ordered Hf0.5Ti0.5OS (Cmmm) / MACE-MPA-0 (machine-learned potential) / ΔE_f: -2.18 eV per atom
W2S3Se, sheet / LDA+SOC (remark: doubtful: it includes the strain energy of another functional's geometry) / ΔE_f: -0.84 eV per atom
Ta3MoO6 (R3) / DFT (PBEsol) / ΔE_f: -2.12 eV per atom
VTaCN (R3m) / SevenNet-0 (machine-learned potential) / ΔE_f: -0.80 eV per atom
SiO2 (C2) / DFT (PBE) / ΔE_f: -2.75 eV per atom [expt.: SiO2 (α-quartz, P3221): formation enthalpy -910.7 kJ/mol (298 K)]
Sn3Ni3Si (Cm) / r2SCAN+rVV10 (remark: doubtful: it includes the strain energy of another functional's geometry) / ΔE_f: -0.20 eV per atom
Sn2Si4C3Ge3 (P3m1) / DFT (r2SCAN) (remark: doubtful: it includes the strain energy of another functional's geometry) / ΔE_f: 0.23 eV per atom
Mg2ScTaO6 (P4/mmm) / SevenNet-l3i5 (machine-learned potential) / ΔE_f: -2.50 eV per atom
ordered CuInS1.5Se0.5 (C2) / vdW-DF-C09 / ΔE_f: -0.56 eV per atom
ordered PtPdGe0.5Si1.5 (Pm) / DFT (LDA) (remark: doubtful: it includes the strain energy of another functional's geometry) / ΔE_f: -0.64 eV per atom
L12 Cu3Pt / DFT (PBE) / ΔE_f: -0.14 eV per atom [expt.: formation enthalpy -43.19 kJ/mol (powder, direct synthesis calorimetry)]
WPdS4 (Imma) / PET-OMat-S (machine-learned potential) / ΔE_f: -0.29 eV per atom
ordered Sn0.5Ge0.5Se2 (P-3m1) / DFT (LDA) (remark: doubtful: it includes the strain energy of another functional's geometry) / ΔE_f: -0.21 eV per atom
ordered Sn0.5Si0.5HfO4 (Imm2) / DFT (PBEsol) / ΔE_f: -2.85 eV per atom
ordered In0.5Ga0.5Se0.5Te0.5 (Ima2) / DFT (LDA) (remark: doubtful: it includes the strain energy of another functional's geometry) / ΔE_f: -0.36 eV per atom
ordered InP0.8As0.2 (Imm2) / DFT (PBE) / ΔE_f: -0.24 eV per atom